HSE06 predicts that Y2HfO5 (Cm) has a calculated band gap of 4.73 eV.
HSE06 predicts that Mg3SeO6 (R-3) has a calculated band gap of 4.61 eV.
HSE06 gives CsBaAuC4 (I4mm, #107) a calculated band gap of 3.17 eV.
HSE06 predicts that IrSiSb (Pmn21, #31) has a calculated band gap of 0.00 eV.
HSE06 predicts that BaAg2ZrS4 (I222, #23) has a calculated band gap of 1.74 eV.
DD-r²SCANH with spin-orbit coupling gives La3CuSiS7 (P63, #173) a calculated band gap of 2.96 eV.
r²SCAN+U predicts that Mn5O8 (R-3, #148) has a calculated band gap of 0.73 eV.
HSE06 with spin-orbit coupling predicts that InAlP2 (I-42d, #122) has a calculated band gap of 2.33 eV. Measurements on Al0.5In0.5P (alloy, F-43m) find a smallest direct gap of 2.61 eV (film, 6e+17 carriers per cm³, p-type cladding layer in laser structure, photoreflectance).
HSE06 predicts that CsBiKrF6 (F-43m, #216) has a calculated band gap of 4.91 eV.
HSE06 predicts that Li5GeN3 (Pmmn, #59) has a calculated band gap of 3.12 eV.
PBE0 predicts that RbTeF5 (I4mm, #107) has a calculated band gap of 7.67 eV.
HSE06 gives Cs4Sn3Br12 (R3m, #160) a calculated band gap of 1.00 eV.
r2SCAN predicts that ScVNiB6 (Pmma) has a calculated band gap of 0.00 eV.
r²SCAN+rVV10 gives Tl2Ag3InTe4 (P21/m, #11) a calculated band gap of 0.45 eV.
r2SCAN gives Sc2Hf2Os3Pt (P4/mmm) a calculated band gap of 0.00 eV.
r²SCAN+rVV10 gives Cs2LiAcCl6 (Fm-3m, #225) a calculated band gap of 5.94 eV.
HSE06 predicts that half-Heusler YPtSb has a calculated band gap of 0.87 eV. In the lab, YPtSb (F-43m) shows a band gap of 0.16 eV (high-temperature resistivity).
DD-RSH-CAM with spin-orbit coupling gives K6BiH2Br (Pmn21, #31) a calculated band gap of 2.21 eV.
HSE06 predicts that KCuP2S6 (P1, #1) has a calculated band gap of 2.86 eV.
HSE06 predicts that α-K2CO3 (P63/mmc, #194) has a calculated band gap of 4.99 eV.
HSEsol predicts that Cs2AgGaBr6 (P4/mmm, #123) has a calculated band gap of 0.62 eV.
HSE06 predicts that CaTi2O5 (Cmcm) has a calculated band gap of 4.41 eV.
r²SCANh predicts that Rb3Rh (Fm-3m, #225) has a calculated band gap of 0.64 eV.
DD-r²SCANH with spin-orbit coupling gives MgTe2O5 (Pbcn, #60) a calculated band gap of 4.16 eV.
HSE06 predicts that LiBaP7 (Ama2, #40) has a calculated band gap of 2.12 eV.
r²SCAN+U+rVV10 gives Rb2NiCoCl6 (P4/mmm, #123) a calculated band gap of 2.66 eV.
PBE gives Hf2Ir2SnTe (I-42d, #122) a calculated band gap of 0.50 eV.
r²SCAN+rVV10 predicts that YBi2O4Br (P4/mmm, #123) has a calculated band gap of 1.71 eV.
HSE06 predicts that KBiTi2O6 (I4mm) has a calculated band gap of 3.99 eV. In the lab, K0.5Bi0.5TiO3 (alloy, P4mm) shows an optical gap of 3.01 eV (ceramic, direct, (αhν)^2 plot, UV-visible Tauc plot).
HSE06 gives IrSbP (Pc, #7) a calculated band gap of 1.17 eV.
HSE06 gives LiScPtSn (F-43m, #216) a calculated band gap of 1.11 eV.
r²SCAN+rVV10 gives LiCaC2N (P63mc, #186) a calculated band gap of 2.29 eV.